Simulation summary

LiNi3F7 (C2/c, monoclinic) by PBE+U => formation energy -2.38 eV per atom
AuSb2GaSe5 (P3m1, trigonal) by PET-OMat-S (machine-learned potential) (remark: doubtful: it includes the strain energy of another functional's geometry) => formation energy -0.19 eV per atom
Hf2ZrS3Se3 (P3m1, trigonal) by PET-MAD-S 1.6+D3(BJ) (machine-learned potential) => formation energy -1.73 eV per atom
epsilon-HfH2 (I4/mmm, tetragonal) by MACE-MPA-0 (machine-learned potential) (remark: doubtful: it relaxed to a cell whose proportions differ from the given one's by over 8%) => formation energy -0.56 eV per atom; vs measured: formation enthalpy -142 kJ/mol, or -0.4906 eV/atom (H2 reaction calorimetry at 334 K)
HfPd (Pm-3m) by DFT (PBE) => formation energy -0.67 eV per atom; vs measured: HfPd (Cmcm): formation enthalpy -134.8 kJ/mol (high-temperature mixing calorimetry at 1400 K)
Al2B2N3P (P3m1, trigonal) by DFT-LDA (remark: doubtful: it includes the strain energy of another functional's geometry) => formation energy -0.89 eV per atom
Si3Ge7 (R3m) by rev-vdW-DF2 => formation energy 0.03 eV per atom
Nb3W4Mo (Cmm2, orthorhombic) by PET-OMat-S (machine-learned potential) => formation energy -0.02 eV per atom
Y3TaO7 (Cmme, orthorhombic) by MACE-MPA-0 (machine-learned potential) => formation energy -3.31 eV per atom
In6SbAs5 (P3m1, trigonal) by SCAN (remark: doubtful: it includes the strain energy of another functional's geometry) => formation energy -0.29 eV per atom
ordered InGa0.5Al0.5Se3 (R3, rhombohedral) by SevenNet-l3i5 (machine-learned potential) => formation energy -0.50 eV per atom
YLuAl2O6 (I-42m) by DFT (PBE) => formation energy -3.28 eV per atom
ordered SrHf0.5Ti0.5O3 (P4/mmm, tetragonal) by DFT (PBEsol) (remark: doubtful) => formation energy -3.33 eV per atom
SbY3O6 (R3) by SevenNet-l3i5+D3(BJ) (machine-learned potential) => formation energy -2.96 eV per atom
ordered Hf0.25Zr0.75N (C2/m, monoclinic) by PET-OMat-S (machine-learned potential) => formation energy -1.82 eV per atom
Au2PdAg (F-43m, cubic) by r2SCAN meta-GGA => formation energy -0.08 eV per atom